At the DFT-PBEsol level, Sr₂PbTiO₆ (Fm3̄m) shows a formation energy from the elements of -2.5 eV per atom. Measurements on SiC (P63mc) find a volume of 10.36 Å³/atom (6-layer polytype, diffraction). According to DFT-PBEsol, 6H-SiC (P63mc) (started as P63mc) has a V/N of 10 Å³/atom. At the PBE0@PBE level, Sn₃S₂Se₄ (C2/m) ((100) biaxial strain, ε = +0.5%) shows a calculated Eg (direct) of 1.952 eV. As measured, unstrained Cr3Se4 (C2/m) has an ordered moment of 4 μB (for Cr, 4.2 K, Cr I site). At the DFT (LDA) level, monoclinic Cr₃Se₄ (uniaxially strained by +0.8% along [010]) shows a near-Fermi-level density of states (DOS, window half-width ≈ 0.2 eV) of 0.331 states/eV per atom, an electron spin polarization in an energy window around EF of 87.97 % and a highest spin moment of any atom of 3.730 μ_B. Experiment gives HgGa2S4 (phase not stated) a band gap of 2.84 eV (direct). At the DFT-PBEsol level, HgGa₂S₄ (P4̄2m) shows a calculated band gap Eg of 1.1 eV. According to CHGNet 0.3.0 (machine-learned potential), CSi₇ (R3) has a lowest zone-centre optic mode frequency (negative when imaginary) of 148.0 cm-1. According to MACE-MPA-0 (machine-learned potential), SiO₂ (I4₁/amd) has a total energy with respect to the P3221 structure of 256.6 meV atom⁻¹. At the DFT-PBE level, Mg₄CBr₄ (I4/mmm) shows a calculated band gap Eg of 0.9 eV. Measurements on CdGa2Te4 (I-4) find a = 6.093, c = 11.81 Å (defect chalcopyrite, 298 K) and a density of 5.63 g/cm³ (thiogallate type, directly measured density). According to DFT-PBE, defect chalcopyrite CdGa₂Te₄ (I4̄) has an a-axis length of 6.267 angstrom, a unit-cell edge length c of 12.01 angstrom, a mass per unit volume of 5.368 g cm⁻³ and a mean NN distance of 2.700 angstrom. At the r2SCAN0 level, ZrSiN₂O (P2₁) shows a calculated Eg (direct) of 5.610 eV. Experimentally, GaP (F-43m) has a shear modulus of 55.3 GPa (isotropic average of measured elastic constants) and a Young's modulus of 140 GPa. According to PBEsol+D3(BJ), wurtzite GaP has a polycrystalline shear modulus in the Voigt-Reuss-Hill approximation of 51.21 GPa, a Young's modulus (Voigt–Reuss–Hill average) of 128.2 GPa, a C11 of 162.4 GPa, a C12 of 56.36 GPa and a C13 of 37.64 GPa. When unstrained CuGaSe2 (I-42d) is measured, the volume is 21.76 Å³/atom (293 K, diffraction). At the PET-OMat-S (machine-learned potential) level, chalcopyrite CuGaSe₂ ((001) biaxial strain, ε = -0.75%) shows a V/N of 22 Å³/atom. At the DFT (r2SCAN) level, WTi₃Si₄ (Pmm2) (at 4 GPa) shows a V/N of 14 Å³/atom. At the DFT-PBEsol level, NbMnIrNi (Pmm2) (uniaxially strained by +1% along [100]) shows a near-Fermi-level density of states (DOS, window half-width ≈ 0.4 eV) of 0.955 states/eV per atom, a highest spin moment of any atom of 2.729 μ_B, a strain energy Es of 0.950 meV atom⁻¹ and an applied uniaxial stress (σ > 0 for tension) of 2.506 GPa. According to DFT-PBEsol, CoNi₂Si₆ (P3̄m1) has an a-axis length of 3.765 angstrom, a unit-cell edge length c of 9.328 angstrom, a mass per unit volume of 5.000 g cm⁻³ and a mean NN distance of 2.292 angstrom. At the PBE+D3(BJ) level, WMo3S8 (Pmm2) (+3% biaxial strain in the (010) plane) shows a V/N of 18 Å³/atom. According to DFT-PBEsol, Rb₄HCl₃ (P4/mmm) ((100) biaxial strain, ε = -1.5%) has a lowest zone-centre optic mode frequency (negative when imaginary) of 25.53 cm-1, a mean high-frequency relative permittivity of 2.522 and a mean long-wavelength refractive index of 1.588. According to DFT-PBE, B₆N₅P (Cm) (+2.4% biaxial (001) strain at constant perpendicular cell length) has a directional harmonic mean hole mass ⟨1/mh*⟩⁻¹ of 0.372 m₀, a strain energy Es of 18.09 meV atom⁻¹ and a mean biaxial stress (tension positive) of 17.02 GPa. At the DFT-PBEsol level, CdTe (+3.6% [001] uniaxial strain, lateral dimensions fixed) shows a strain energy Es of 6.719 meV atom⁻¹ and an applied uniaxial stress (σ > 0 for tension) of 1.859 GPa. In the lab, unstrained TiO2 (rutile, P42/mnm) shows a Poisson's ratio of 0.28, a longitudinal speed of sound of 9.262 km/s (single crystal, 298 K, Hill average from single-crystal constants, ultrasonic pulse) and a transverse speed of sound of 5.138 km/s (single crystal, 298 K, Hill average from single-crystal constants, ultrasonic pulse). At the DFT-PBE level, TiO₂ (P4₂/mnm) (at the lattice parameters of SnO₂) shows a C13 of 76.49 GPa, a C33 of 222.2 GPa, a C44 of 75.72 GPa, a ν_VRH of 0.158, a longitudinal acoustic velocity (polycrystalline average) of 6.795 km s⁻¹ and a vt (polycrystal) of 4.330 km s⁻¹. At the PET-OMat-S (machine-learned potential) level, Pb₃Ge₂S₅ (R3̄m) shows a formation energy from the elements of -0.4 eV per atom. At the DFT-PBEsol level, Li4OI2 (I4/mmm) shows a formation energy from the elements of -1.6 eV per atom. According to MACE-MPA-0 (machine-learned potential), Ba3ZrNb2O9 (P-3m1) has a C44 of 82.63 GPa. At the DFT (LDA) level, an atomically thin sheet of VSnSe₄ (uniaxial Δa/a0 = +1%, with a the shortest lattice vector) (remark: doubtful) shows a highest spin moment of any atom of 0.000 μ_B. At the LAK level, an atomically thin sheet of SnBiSbTe₄ (uniaxial ΔL/L0 = +3% along the in-plane direction orthogonal to a shortest lattice vector) shows a directional harmonic mean hole mass ⟨1/mh*⟩⁻¹ of 0.349 m₀. At the PET-MAD-S 1.6 (machine-learned potential) level, CaAg₄PSb (R3m) shows a lowest zone-centre optic mode frequency (negative when imaginary) of 47.79 cm-1. At the r2SCAN+rVV10 level, TiSnS₃Se (P3m1) shows a C33 of 32.51 GPa, a C44 of 9.86 GPa and a ν_VRH of 0.234. According to PBE0@PBE, Al₅InAs₃P₃ (P1) (uniaxially strained by +1.2% along [100]) has a calculated Eg (direct) of 2.934 eV. At the hybrid DFT (HSE06) level, ordered Hg₀.₅Cd₀.₅Se₀.₅Te₀.₅ (Pmm2) (-4.5% biaxial (010) strain at constant perpendicular cell length) shows a calculated Eg (direct) of 0.638 eV. According to DFT-PBE, MnCoPtNi (Pmmm) has a net magnetization of 1.4 μB per atom. At the DFT-PBEsol level, Sc₆GaN₇ (Immm) ((001) biaxial strain, ε = +0.5%) shows a distance from Ga to its farthest first-shell neighbor of 2.244 angstrom and a perpendicular strain ε⊥ along the (001) normal of -0.237 %. At the HSE06@PBE level, ordered Sn₀.₅Si₀.₅O₂ (Pmn2₁) ((001) biaxial strain, ε = +0.5%) shows a calculated band gap Eg of 3.5 eV.